Computed values

| Formula | Space group | System | Functional | Remark | Result | experimental value |
|---|---|---|---|---|---|---|
| LiPt2Cu | R-3m, rhombohedral | - | phonons alone in r2SCAN, at 300 K | - | mean free path of electrons at 300 K in r2SCAN 21.2 nm | - |
| TiSiS | I4/mmm, tetragonal | - | DFT (PBEsol) | - | density 4.11 g/cm³; states at Fermi level 0.62 per eV per atom | - |
| Ti2SbP | P63/mmc, hexagonal | - | phonons alone in PBEsol, at 300 K | - | mean free path of electrons at 300 K 13.3 nm | - |
| Pb4Se3Cl2 | P-3m1 | - | r2SCAN+rVV10 | - | mean mass of the heavier carrier 0.55 mₑ | - |
| ZrNb | Pm-3m, cubic | - | DFT (r2SCAN) | - | volume 20.7 Å³ per atom | - |
| La2SeF4 | R-3m, rhombohedral | - | DFT (r2SCAN) | - | formation energy -4.03 eV per atom | - |
| Na2Tl2SiSe4 | C2/c, monoclinic | - | r2SCAN+rVV10 | - | static dielectric constant 13.5 | - |
| Tl2WO4 | C2, monoclinic | - | DFT (r2SCAN) | - | density 7.90 g/cm³; energy above competing phases -36 meV/atom; cohesive energy 5.12 eV/atom | Tl2WO4 (hexagonal): density 7.854 g/cm³ |
| LuOI | P4/nmm, tetragonal | - | rev-vdW-DF2 | - | volume 22.8 Å³ per atom | volume 22.80 Å³/atom (293 K, diffraction) |
| Ta5Mo2 | I4/mmm, tetragonal | - | DFT (r2SCAN) | - | formation energy -0.12 eV per atom | - |
| Rb2ZnCl4 | Pnma, orthorhombic | - | the Bethe-Salpeter equation (on r2SCAN's bands) | - | binding energy of the lowest singlet exciton by the Bethe-Salpeter equation 1.024 eV; height of the first bright exciton above the lowest singlet 0.000 meV; separation of the lowest singlet from the first that isn't dark 0.000 meV; total oscillator strength of the first bright exciton 1.53 per nm³; best-polarised oscillator strength of the first bright exciton 4.6 per nm³; height of the lowest singlet exciton above the lowest triplet 387.1 meV | - |
| Cs4ZnGe3Cl12 | R3m | - | r2SCAN, of the electrons alone, at long wavelengths | - | birefringence 0.012; refractive index 1.948 | - |
| HgHfCl4 | C2/c, monoclinic | - | optB86b-vdW | - | formation energy -1.64 eV per atom | - |
| HfMoO4 | C2/m, monoclinic | no spin | r2SCAN+rVV10 | - | formation energy -2.88 eV per atom | - |
| Ca2TaO4 | Pbca, orthorhombic | - | r2SCAN+rVV10 | the magnetic order is undecided | largest atomic moment 0.29 μB; magnetisation 0.10 T; size of the spin polarisation at Fermi level 74 %; lead of parallel spins over the best other order 0.0 meV per magnetic atom | - |
| LiLuO2 | I41/amd | - | DFT (r2SCAN) | - | electronic permittivity 3.65; lowest optical vibration at Γ 121 cm⁻¹; highest vibration at Γ, with the longitudinal shift 690 cm⁻¹ | - |